LiTl₂CoF₆ in Fm3̄m by r²SCAN -> ρ_calc 7.12 g/cm³, formation energy ΔE_cp relative to the most competing phases 12 meV atom⁻¹, E_coh 3.86 eV/atom
Hf₂Al₃ in Fdd2 by r²SCAN -> shear modulus 76 GPa, E 188 GPa
RbLi₂I₂Br in Imm2 by r2SCAN+rVV10, at 0 K, by one route -> P_s 23.4 μC cm⁻²
YCuO2 in Pnnm, temperature: 300, mass of: Cu, mass: 8.0 by Boltzmann equation in the hybrid HSE06, with Cu's mass set to 8 -> orientationally averaged κ_ph at T = 300 K from the BTE with HSE06 force constants and an artificial mass for one element 5.89 W m-1 K-1, largest eigenvalue of the κ_l tensor at 300 K (Peierls–Boltzmann equation, HSE06, mass of one species rescaled) 7.55 W m-1 K-1, smallest principal value of the HSE06 BTE lattice thermal conductivity tensor at 300 K with the mass of one element artificially altered 4.64 W m-1 K-1, phonon thermal conductivity anisotropy (highest/lowest direction) at 300 K from the Boltzmann equation in HSE06, with mass substitution on one element 1.63, average κ_L without isotope scattering at 300 K (HSE06 BTE, one element's mass modified) 5.90 W m-1 K-1, average fractional linewidth Γ/ω at T = 300 K from the HSE06 phonon BTE with a fictitious mass for one atomic species 3.07 %
ZnInPTe in R3m, (011̄8) surface plane by r²SCAN -> specific surface energy 0.51 J m-2
CuBeF4 in P21/c by HSE06, on the structure from r2SCAN+U+rVV10, of the electrons alone, at long wavelengths -> index of refraction (n) 1.448, optical birefringence 0.031
lithium metavanadate in R3c by r2SCANh -> theoretical E_gap 3.60 eV [measured: LiVO3 (C2/c): band gap 3.1 eV (powder, 295 K, diffuse reflectance)]
Na₄Bi₃ in Pmmm by vdW-DF3-opt2 -> magnetic moment 0.00 Bohr magnetons per atom
CsLaCuTe₃ in Cmcm by r2SCAN, from the optical spectrum -> Drude plasma energy ħω_p 1.54 eV
LiVS2 in P63/mmc by r2SCAN+rVV10 with independent particles and HSE06's gap, at long wavelengths -> Δn(ω→0) in the IPA 0.985, zero-frequency IPA refractive index n(0) 3.25
vanadium monoxide in Pmmn, (201) surface plane by r²SCAN -> specific surface energy 1.91 J m-2
AlSiP in P3m1 by r2SCAN+rVV10 -> shear modulus 55 GPa, E 139 GPa